{"compound": "fcc iron", "space_group": "Fm-3m", "expt.": "volume 11.89 Å³/atom (diffraction)", "method": "PBEsol", "remark": "not the ground state; doubtful", "mean atomic volume [Å^3/atom]": 10.0}
{"compound": "Ca2Cl3PSn", "space_group": "P4/mmm", "method": "PBEsol", "ΔEf [eV/atom]": -1.57}
{"compound": "Cd7S2Se5", "space_group": "Immm", "method": "PET-MAD-S 1.6 (machine-learned potential)", "mean atomic volume [Å^3/atom]": 22.1}
{"compound": "CuW", "space_group": "R-3m", "method": "r2SCAN", "N(E) within ~0.2 eV of EF [states/eV per atom]": 0.588, "mean carrier speed at the Fermi energy [10⁵ m/s]": 5.954}
{"compound": "Ca2O6SnTi", "space_group": "Amm2", "method": "rigid-ion Morse (force field)", "remark": "doubtful", "compression modulus [GPa]": 167}
{"compound": "VPt2Si3", "space_group": "Pmc21", "method": "PET-OMAD-S (machine-learned potential)", "compression modulus [GPa]": 185}
{"compound": "Ni2PdPtSi4", "space_group": "Pm", "method": "PBE", "N(E) within ~0.4 eV of EF [states/eV per atom]": 0.276}
{"compound": "AsBiCa4O", "space_group": "I4mm", "method": "r2SCAN", "mean atomic volume [Å^3/atom]": 24.8}